Within DFT (LDA), copper scandium oxide in P4/mmm (remark: doubtful: it includes the strain energy of another functional's geometry) is found to have a formation energy per atom of -2.22 eV per atom.
A sheet of BN (-2.4% uniaxial strain along a shortest lattice vector) was studied in HSEsol, where its valence band maximum below the vacuum level equals 6.64 eV.
Within GFN1-xTB (tight binding), a two-dimensional structure of MoSSe is found to have a mean in-plane stiffness (2D Young's modulus) of 76.29 N/m.
manganese(II) telluride in P6_3/mmc (under biaxial strain of -1% in the (0001) plane) was studied in DFT-PBEsol, where its mean Fermi velocity ⟨v_F⟩ equals 3.118 10⁵ m/s, its max. atomic spin moment m_s equals 3.534 μ_B, its E(ε) − E(0) equals 1.335 meV/atom and its direction-averaged in-plane stress σ_ip (positive for tension) equals -0.721 GPa. In experiments on MnTe (P63/mmc), the ordered moment is 4.62 μB (for Mn, at 2 K, by neutron diffraction, on a single crystal).
TiO2 in P6422 was studied in rigid-ion Morse (force field), where its cell volume per atom equals 19.2 Å3/atom. Experimentally, TiO2 (P42/mnm) has a volume of 10.41 Å³/atom (diffraction).
PbCl2-type strontium fluoride (strained +3.6% in shear between [001] and [010]) was studied in PBE0@PBE, where its theoretical band-gap energy equals 9.88 eV.
HfZrS4 in Pc was studied in DFT-PBEsol, where its mean radius of the first coordination shell around the sulfur site equals 2.586 Å.
Within DFT-PBEsol, lead hafnium zirconium oxide (Pb2HfZrO6) in P4mm is found to have a theoretical band-gap energy of 2.15 eV.
CaSrO4 in C2/m was studied in HSE06@PBE, where its theoretical band-gap energy equals 5.22 eV.
Within TASK, K2NiO2 in I4/mmm (-3.6% biaxial strain in the (001) plane) is found to have a max. atomic spin moment m_s of 1.432 μ_B.
AgAlTe2 in P-3m1 (+3% biaxial strain in the (0001) plane, other dimensions held) was studied in PET-OMat-S (machine-learned potential) (remark: without LO-TO splitting), where its top zone-centre optical mode equals 248 1/cm.
L12 Pd3Fe was studied in WC, where its magnetic moment per atom equals 1.06 μB per atom. In experiments on it, the saturation moment per atom is 1 μB (Cu3Au type, approximate value).
lithium lead tantalum oxide (Li2PbTa2O7) in I4/mmm was studied in DFT-PBE, where its hole conductivity effective mass (directional harmonic mean) equals 0.990 m_e.
intermetallic MnFeCo3Ni3 in Pmm2 was studied in PET-OMat-S (machine-learned potential), where its isotropic shear modulus μ (Hill approximation) equals 79.77 GPa and its Young's modulus (Voigt–Reuss–Hill average) equals 207.1 GPa.
Within DFT-PBEsol, indium gallium aluminum phosphide (InGa5Al2P8) in Cm is found to have a theoretical E_g (direct) of 1.191 eV.
Within PET-OMat-S (machine-learned potential), Sn5C4Ge in Imm2 is found to have an isotropic shear modulus μ (Hill approximation) of 61.20 GPa, a Young's modulus (Voigt–Reuss–Hill average) of 150.4 GPa, a ν_VRH of 0.229, a calculated Vickers hardness (empirical relation) of 9.241 GPa, a speed of sound (longitudinal, polycrystalline) of 5.217 km/s and a shear sound speed (polycrystalline) of 3.092 km/s.